First-principles data

Ni2In3 (#164)
functional: DFT (PBEsol)
near-Fermi-level density of states (DOS, window half-width ≈ 0.2 eV): 0.353 states/eV per atom

Cd2I3Cl (#166), sheet, 1 layer
functional: r2SCAN+D3(BJ)
remark: doubtful
hole effective mass (harmonic mean over directions): 0.608 m_0

Li3PO4 (P-43n), Hg substituting for Li, 1 in 12
functional: DFT (PBE)
net magnetic moment of the simulation cell (spin only): 0.970 Bohr magnetons
maximum site-projected spin moment: 0.336 Bohr magnetons

Ga3AsBi2 (Cm), neutral Ga vacancy (next to 2 As and 2 Bi), 30-atom cell
functional: DFT (PBEsol)
mean radial shift ⟨Δr⟩ of the defect's first neighbours (negative if inward): -0.312 Å
greatest distance moved by any host atom: 0.476 Å

SnSb2Te4 (#166)
functional: DFT (PBE)
remark: doubtful: it includes the strain energy of another functional's geometry
formation energy per atom: -0.17 eV atom⁻¹
experimental value: formation enthalpy -143.6 kJ/mol (298 K, EMF measurements)

Si2P2O (#36)
functional: DFT (PBE)
formation energy per atom: -0.80 eV atom⁻¹

(111) diamond-cubic germanium surface, 16.4 Å film, hydrogen-capped
functional: DFT (PBE)
ionization energy: 3.88 eV

NaLi5CdBr8 (#71)
functional: DFT (PBEsol)
density: 3.964 g/cm^3
mean nearest-neighbour distance: 2.731 Å
unit-cell parameter a: 7.771 Å
cell length b: 7.883 Å
unit-cell edge length c: 11.07 Å
average distance d_avg from Na to the 6 nearest atoms: 2.851 Å

silver indium diselenide (AgInSe2) (#129), (100) slab, 3.9 Å film
functional: DFT (PBEsol)
calculated electronic band gap: 0.00 eV
experimental value: bulk AgInSe2 (chalcopyrite, I-42d): band gap 1.2 eV (298 K)

Al2AsSb (#160)
functional: WC
electron effective mass: 0.11 m_0

(010) WMoGe2Si2 surface (#65), 12.1 Å film
functional: DFT (PBE)
surface energy per unit area: 1.66 J m-2

InGaTe5 (#82)
functional: DFT (PBEsol)
remark: doubtful
electron effective mass: 0.17 m_0

CuBiOTe (#129)
functional: DFT (r2SCAN)
remark: doubtful: it includes the strain energy of another functional's geometry
formation energy per atom: -0.62 eV atom⁻¹

ZrSi2O6 (C222)
functional: DFT (r2SCAN)
electron effective mass: 0.60 m_0

fcc nickel
functional: MEAM (force field)
volume per atom: 10.9 Å³ per atom
experimental value: volume 10.94 Å³/atom (diffraction)

LaSi2NbO8 (#119)
functional: DFT (PBEsol)
calculated minimum direct band gap: 2.462 eV

(010) Sb4SeTe5 surface (#12), 8.5 Å film
functional: DFT (PBEsol)
ionization energy: 4.77 eV

ZrTa5C6 (C2/m), (100) surface, 4.8 Å film
functional: DFT (r2SCAN)
calculated electronic band gap: 0.00 eV

(001) NaSb surface (#14), 5.5 Å film
functional: HSE06@PBE
CBM depth below vacuum: 2.25 eV

manganese monosulfide (MnS) (#119), N_i^0 center, 32-atom cell, Mn-rich
functional: SevenNet-0 (machine-learned potential)
remark: doubtful
defect formation enthalpy ΔHf: 0.68 eV

BaPbHf2O6 (P4/mmm)
functional: mBJ
electron effective mass: 0.72 m_0

AgCuIn4 (#97)
functional: DFT (PBE)
near-Fermi-level density of states (DOS, window half-width ≈ 0.4 eV): 0.399 states/eV per atom

Hf3Ti3C2N4 (#8), Sn_Ti center (next to 1 C and 5 N), 1 in 9
functional: DFT (r2SCAN)
ΔE_sub: 6.20 eV

InAlSbBi (R3m), (11-20) surface, 4.6 Å film
functional: DFT (PBE)
ionization energy: 4.73 eV

β-Ga2O3 (C2/m), (100) surface, 6.0 Å film
functional: PBE0@PBE
ionization energy: 8.79 eV

TaWCo4 (#187)
functional: DFT (r2SCAN)
near-Fermi-level density of states (DOS, window half-width ≈ 0.4 eV): 1.357 states/eV per atom

Al2BAs3 (#156)
functional: PET-MAD-S 1.6 (machine-learned potential)
volume per atom: 19.8 Å³ per atom

Bi2InSbTe6, sheet
functional: PBE+D3(BJ)
remark: doubtful
ionization energy: 5.10 eV

NbWS4 (P-6m2), neutral O interstitial, 24-atom cell
functional: DFT-LDA
near-Fermi-level density of states (DOS, window half-width ≈ 0.4 eV): 0.295 states/eV per atom

Si3Ge2Sn (#44)
functional: PET-OMAD-S (machine-learned potential)
bulk modulus B: 69 GPa

(11-20) LiCdO2 surface (#166), 9.6 Å film
functional: DFT (PBEsol)
mean nearest-neighbour distance: 2.062 Å
height difference between the highest and lowest nuclei in the film: 8.040 Å
shortest interatomic distance d_min: 1.892 Å

(110) sphalerite zinc telluride surface, 10.9 Å film
functional: Stillinger-Weber (force field)
surface energy per unit area: 0.72 J m-2
experimental value: surface energy 0.56 J/m² ((110) face, fracture energy, fracture experiments)